Computed values

crystal; space group; system; functional; remark; result; measured
Mg3CdCu8; P-4m2; -; MACE-MPA-0 (machine-learned potential); -; volume 14.6 Å³ per atom; -
B32 LiAl; -; (110) slab, film thickness 6.7 Å; r2SCAN+D3(BJ); -; computed band gap 0.00 eV; bulk LiAl (NaTl type, Fd-3m): band gap = 0 eV (metallic, no gap)
Sb4S3Te3; Cm; 2D sheet, 3L; PBE+D3(BJ); -; "mean distance to the nearest neighbour 2.771 Å; height between the outermost atoms 26.72 Å; mean spacing of the layers 9.702 Å"; -
Sc3InN4; P4/mmm; C substituting for N (next to 6 Sc), 1 in 16; PBE; -; "lattice constant a 3.233 Å; lattice constant c 9.201 Å; mean distance from the doped site to its 6 nearest neighbours 2.292 Å; change in volume per atom 0.702 %"; -
InTe; -; Pb on the In site (Pb_In) in a sheet, 5.56% Pb-doped; HSE06; -; "computed widest gap near the Fermi level 0.883 eV; computed gap between filled and empty levels 0.414 eV; net spin moment of the cell 1 μB; largest spin moment on one atom 0.147 μB"; -
PbPd2As2; P4/nmm; -; PBE; -; density of states within about 0.2 eV of the Fermi level 0.456 states/eV per atom; -
Hf3Zr3N4O6; Cm; Si substituting for N (site 4 of 4), 1 in 8; PBE; doubtful: the moment doesn't fit the electron count, so bands are partly filled on this k-mesh; "net spin moment of the cell 0.520 μB; largest spin moment on one atom 0.033 μB"; -
β-Si3N4; P63/m; (0001) surface, 4.4 Å film; LDA; -; ionization energy 6.00 eV; -
ZrTiO4; P2/c; (001) surface, 10.3 Å film; PBE; -; surface energy 0.95 J/m²; -
MgGeN2; P3m1; (11-20) slab, film thickness 11.2 Å; PET-MAD-S 1.6 (machine-learned potential); -; surface energy 1.24 J/m²; -
PtAu; P4/mmm; neutral Pt-site vacancy (V_Pt), supercell of 32 atoms, under platinum-rich conditions; MACE-MPA-0 (machine-learned potential); -; formation energy 0.62 eV; -
half-Heusler YPdSb; F-43m; neutral Sb vacancy, 24-atom cell, from the pure elements; LAK; doubtful: it includes the strain energy of another functional's geometry; formation energy 3.82 eV; -
Hf4TiS2Se8; P3m1; neutral S antisite on the Hf site (S_Hf) (site 1 of 4), 45-atom supercell, referenced to the pure elements; PET-OMAD-S (machine-learned potential); doubtful: it includes the strain energy of another functional's geometry; formation energy 5.17 eV; -
wurtzite InSb; P63mc; (10-10) surface, 16.2 Å film; PBE; -; surface energy 0.31 J/m²; -
bcc Ta; -; (111) slab, film thickness 7.6 Å; r²SCAN; doubtful: it includes the strain energy of another functional's geometry; surface energy 2.99 J/m²; Ta (Im-3m): mean surface energy = 2.5 J/m² (solid-vapor, at the melting point)
CaHgSb; P-62m; (10-10) slab, film thickness 20.7 Å; PBEsol; -; computed band gap 0.00 eV; -
Na3In2CoO6; C2/m; (010) slab, film thickness 9.4 Å; HSE06; -; computed smallest direct gap 2.924 eV; -
NbVO5; Cm; (010) slab, film thickness 9.3 Å; r²SCAN; -; surface energy 0.71 J/m²; -
Sb2SeTe2; -; neutral Sb-site vacancy (V_Sb) (next to 6 Te) in a sheet, calculated in a cell of 35 atoms; LDA; doubtful; "net spin moment of the cell 0.000 μB; largest spin moment on one atom 0.000 μB"; -
In2TeSe; P3m1; 2D sheet, 1L; r2SCAN+D3(BJ); -; "mean distance to the nearest neighbour 2.742 Å; height between the outermost atoms 5.433 Å; lattice constant a 4.167 Å"; -
HfZrN2; C2/m; (010) surface, 8.1 Å film; PBE; -; work function 3.33 eV; -
ScInN2; P3m1; neutral Sc-site vacancy (V_Sc), 36-atom simulation cell, -2% equibiaxial strain parallel to (0001); r²SCAN; -; largest spin moment on one atom 0.617 μB; -
CuCo2S4; I4_1/amd; neutral Cu-site vacancy (V_Cu), calculated in a cell of 28 atoms; PBE; -; density of states within about 0.4 eV of the Fermi level 0.586 states/eV per atom; -
fcc Pd; -; (111) slab, film thickness 13.7 Å; PBE; -; work function 5.26 eV; work function = 5.55 eV ((111) face)